Cd₂SSe (P4/mmm, tetragonal) was studied in DFT (LDA), where its mean atomic volume equals 20 Å3/atom. CdMgLi₂ (Fm3̄m, cubic) was studied in PET-MAD-S 1.6 (machine-learned potential), where its mean atomic volume equals 18 Å3/atom. Al₆WTi (C2/m, monoclinic) was studied in DFT-PBE, where its mean atomic volume equals 15 Å3/atom. MoTa (Cmmm, orthorhombic) was studied in EAM (force field), where its mean atomic volume equals 17 Å3/atom. Within DFT-PBEsol, Pb₂Rb₂Cl₃IBr₂ (Pmm2, orthorhombic) is found to have a mean atomic volume of 39 Å3/atom. CdZnSSe (Pm, monoclinic) was studied in SevenNet-0 (machine-learned potential), where its mean atomic volume equals 25 Å3/atom. Al₂NiPt (Pmn2₁, orthorhombic) was studied in DFT-PBE, where its mean atomic volume equals 14 Å3/atom. Within DFT-PBE, CrSb₂ (Pnnm, orthorhombic) (remark: not the ground state) is found to have a mean atomic volume of 24 Å3/atom. Experimentally, it has a volume of 22.59 Å³/atom (diffraction). Within PET-OMat-S (machine-learned potential), Si₅C (Imm2, orthorhombic) is found to have a mean atomic volume of 16 Å3/atom. SrBaPbF6 (P3m1) was studied in SevenNet-0 (machine-learned potential), where its mean atomic volume equals 18 Å3/atom. Nb₃Hf₂CN₄ (Immm, orthorhombic) was studied in DFT-PBE, where its mean atomic volume equals 11 Å3/atom. Within PBE+D3(BJ), WMoTe4 (Pmn21) is found to have a mean atomic volume of 24 Å3/atom. CoPdFeNi (P31m, trigonal) was studied in DFT-PBE, where its mean atomic volume equals 12 Å3/atom. Within r2SCAN+D3(BJ), MgSb2O6 (P42/mnm) is found to have a mean atomic volume of 11 Å3/atom. Measurements on it find a volume of 10.97 Å³/atom (diffraction). AlGa2N3 (Cmc21) was studied in WC, where its mean atomic volume equals 11 Å3/atom. double perovskite WZnBa₂O₆ was studied in DFT-r2SCAN, where its mean atomic volume equals 13 Å3/atom. Measurements on it find a volume of 13.37 Å³/atom (diffraction).